Simulation summary

Compound; Space group; Case; Theory; Remark; Cell volume per atom [Å^3/atom]; experiment
AgNaS; P4/nmm, No. 129; -; DFT-PBEsol; -; 19.2; -
HgCdSTe; Cm, No. 8; -; DFT (LDA); -; 28.8; -
laurite (ruthenium disulfide); -; -; PET-OMAD-S (machine-learned potential); -; 14.5; volume = 14.72 Å³/atom (diffraction)
Al₃AgNiPt; P4mm, No. 99; -; MACE-MPA-0 (machine-learned potential); doubtful: it relaxed to a cell whose proportions differ from the given one's by over 8%; 14.4; -
Mg₂AsP₇; P1, No. 1; (001) plane strained biaxially by +2%; PET-MAD-S 1.6 (machine-learned potential); -; 20.8; -
Rb₂SeBr₄; I4/mmm, No. 139; -; DFT-r2SCAN; -; 38.5; -
Ta3N5; Cmcm; +0.75% biaxial strain in the (010) plane; DFT-r2SCAN; -; 12.9; unstrained Ta3N5 (Cmcm): volume = 12.73 Å³/atom (diffraction)
GaRhSr; P4/nmm, No. 129; (001) plane strained biaxially by -1.5%; DFT-PBEsol; -; 22.9; -
ZrK₂Cl₂I₄; C2/m, No. 12; -; PBE0; -; 39.5; -
Sc₂CuO; R3m, No. 160; (0001) plane strained biaxially by +3%; r²SCAN-L; -; 15.2; -
ReWS₄; P-6m2, No. 187; -; HSE06+D3(BJ); -; 16.6; -
InSc₂Y₂N₅; R3m, No. 160; -; r²SCAN+D3(BJ); -; 12.8; -
ZnCd₂BeTe₄; R3m, No. 160; (0001) plane strained biaxially by +2%; DFT-HSE06; -; 31.2; -
CrB-type YGe; Cmcm; -1.6% biaxial strain in the (001) plane; DFT-r2SCAN; -; 22.2; -
NiV₄; C2/m, No. 12; (001) plane strained biaxially by -1.5%; DFT-HSE06; -; 12.2; -
TlCu₂BSe₄; I-4, No. 82; -; DFT-PBEsol; -; 20.6; -
YGe₃; Pm-3m, No. 221; -; DFT-r2SCAN; -; 19.9; -
M-type LuTaO4; C2/c; -; DFT-r2SCAN; -; 11.8; LuTaO4 (P2/c): volume = 11.92 Å³/atom (diffraction)
Al₄Pd₅Zn; P4/mmm, No. 123; -; r²SCAN+rVV10; -; 14.0; -
ZnTi₂Hf; P4/mmm, No. 123; -; GAM; -; 18.1; -
CoNbSi; F-43m, No. 216; -; DFT (LDA); -; 14.1; -
GaNb₅; Cmmm, No. 65; -; PET-OMAD-S (machine-learned potential); -; 17.1; -
Mg3Pd6Ag2Au; C2/m; +0.8% biaxial strain in the (001) plane; EAM (force field); doubtful: it relaxed to a cell whose proportions differ from the given one's by over 8%; 16.8; -
Ag₂LiSbS₄; I-4, No. 82; ε_[110] = +0.5%, uniaxial; PET-OMat-S (machine-learned potential); -; 23.9; -